First-principles data

| compound | symmetry | case | functional | remark | result | expt. |
|---|---|---|---|---|---|---|
| ScHf₂Ru₉ | R3̄m | lattice fixed to that of ScHf₂Fe₉ | r2SCAN meta-GGA | - | calculated band gap 0.00 eV | - |
| FePt4Zn | P4/mmm | -3% biaxial strain in the (001) plane | GGA-PBEsol | - | lattice constant a 2.663 Å; lattice constant c 11.66 Å; density 18.11 g/cm³; mean distance to the nearest neighbour 2.643 Å; shortest distance from Zn to its first shell of neighbours 2.663 Å; longest distance from Zn to its first shell of neighbours 2.663 Å | - |
| kesterite Cu₂ZnGeS₄ | - | - | TASK | - | median energy of the optical transitions 6.060 eV | - |
| CuIn₂PSe₂ | I4̄m2 | - | HSE06 hybrid DFT | - | calculated smallest direct gap 0.795 eV | - |
| Ti₂Cu₃Ru | Cmmm | - | HSE06 hybrid DFT | - | density of states within about 0.2 eV of the Fermi level 0.556 states/eV per atom | - |
| Ir₃Pb₇ | Im3̄m | - | GGA-PBEsol | - | volume 23.4 Å³ per atom | - |
| ZnZrF6 | R-3 | - | PBE0 | - | calculated band gap 9.54 eV | - |
| CeSb₅ | C2/m | - | r2SCAN meta-GGA | - | density of states within about 0.4 eV of the Fermi level 1.021 states/eV per atom | - |
| La2CoNiCu2Si4 | P4mm | +3% biaxial strain in the (110) plane | rMS-RPBEl | - | reflectance at 589 nm 46.60 %; refractive index at 589 nm 2.578; extinction coefficient at 589 nm 2.552; refractive index at 193 nm 1.613; extinction coefficient at 193 nm 2.246 | - |
| CrNi2Rh | P4/mmm | - | r2SCAN meta-GGA | doubtful | net moment 0.35 μB per atom | - |
| BaSrNb₄O₁₂ | P2/m | (100) plane strained biaxially by -1.2% | HSE06 hybrid DFT | - | calculated band gap 4.24 eV | unstrained Sr0.5Ba0.5Nb2O6 (tetragonal tungsten bronze, P4bm): band gap = 3.26 eV (ceramic, spectroscopic ellipsometry) |
| In₈Ge₃ | C2/m | - | GGA-PBEsol | doubtful: the k-mesh, or the interpolation on it, may be too coarse | density of states within about 0.4 eV of the Fermi level 0.423 states/eV per atom | - |